| crystal | space group | system | functional | result | observed |
|---|---|---|---|---|---|
| trigonal WMoS3Se | P3m1, No. 156 | ε_biax = +2% in the (0001) plane | PBE+D3(BJ) | lattice constant a 3.243 Å; lattice constant c 24.36 Å; density 6.808 g/cm³; mean distance to the nearest neighbour 2.449 Å; shortest distance from W to its first shell of neighbours 2.427 Å; longest distance from W to its first shell of neighbours 2.428 Å | - |
| magnetite (ferroferric oxide) | Fd-3m, No. 227 | P = 8 GPa | GGA-PBEsol | lattice constant a 8.156 Å; density 5.669 g/cm³; mean distance to the nearest neighbour 1.879 Å; shortest distance from Fe to its first shell of neighbours 1.830 Å; longest distance from Fe to its first shell of neighbours 2.003 Å; change in volume -3.959 % | Fe3O4 (H1_1 (spinel type), Fd-3m) at ambient pressure: a = 8.42 Å (diffraction); Fe3O4 (cubic, Fd-3m) at ambient pressure: density = 5180 kg/m³ (293 K) |
| orthorhombic iron diarsenide | Pnnm, No. 58 | - | GGA-PBE | lattice constant a 5.315 Å; lattice constant b 6.002 Å; lattice constant c 2.891 Å; density 7.407 g/cm³; mean distance to the nearest neighbour 2.365 Å | a = 5.291, b = 5.987, c = 2.88 Å (powder XRD, on the paper's own axes), density = 7.48 g/cm³ (loellingite, 298 K) |
| monoclinic ruthenium(III) oxide | C2/c, No. 15 | - | GGA-PBE | lattice constant a 8.343 Å; lattice constant b 5.298 Å; lattice constant c 5.443 Å; density 7.824 g/cm³; mean distance to the nearest neighbour 2.028 Å; β of the conventional cell 118.0 ° | - |